## A-type La2O3, +1.5% uniaxial strain along [1-100], other dimensions held
r2SCAN results
softest optical mode frequency at q = 0 (negative if unstable): 99.95 cm⁻¹
direction-averaged optical dielectric constant: 4.442
direction-averaged n(0): 2.108
measured: unstrained La2O3 (P-3m1): electronic permittivity 4 (refractive index squared), refractive index 1.89 (at 2000 nm)

## LiSrP in R-3m
PBEsol results
incompressibility: 37 GPa

## Cd5Hg2S6Se in Imm2, +2% uniaxial strain along [100], other dimensions held
vdW-DF-C09 results
computed VBM–CBM gap: 0.35 eV

## GaIn2BAs4 in P3m1
PBEsol results
incompressibility: 66 GPa

## CdHg2Zn2Se5 in I-4m2
r2SCAN results
remark: without LO-TO splitting
highest optical phonon frequency at Γ: 214 cm⁻¹

## Mg2Zn2SnGeO8 in C2/m
r2SCAN results
E_form: -2.13 eV/atom

## intermetallic BaEu4Cd in P4/mmm
PBEsol results
incompressibility: 18 GPa

## Sr3Co2O6 (strontium cobalt oxide) in I4/mmm
r2SCAN+rVV10 results
E_form: -2.29 eV/atom

## CsRbTeF6 in P3, -0.5% biaxial strain in the (0001) plane
LDA results
mean atomic volume: 17.3 Å³ per atom

## cubic CdS in F-43m, +6.75% shear strain between [001] and [110]
PBEsol results
E_strain: 9.235 meV per atom
stress in shear: 1.780 GPa

## HfMo2O8 (hafnium molybdenum oxide) in P-3m1
r2SCAN+D3(BJ) results
direction-averaged hole mass mh (harmonic mean): 3.164 m₀

## Pb3CdTe4 in C2/m
PBEsol results
mean atomic volume: 31.7 Å³ per atom

## CuC2N2S2 in P-1
TASK results
remark: not the ground state
computed VBM–CBM gap: 0.51 eV
measured: band gap 1.3 eV (triclinic chain structure, powder, diffuse reflectance)

## intermetallic Hf2WAl3 in R-3m, +1.5% uniaxial strain along [0001]
HSE06 results
electronic density of states near the Fermi level (within about 0.2 eV): 0.453 states/eV per atom
E_strain: 3.021 meV per atom
stress along the uniaxial loading direction (positive for tension): 3.654 GPa

## LiScAlBiO6 in R3, +1.5% uniaxial strain along [1-100]
r2SCAN results
mean atomic volume: 11.0 Å³ per atom

## intermetallic KLiMg2Bi2 in P4mm
PBEsol results
CBM effective mass: 0.07 m₀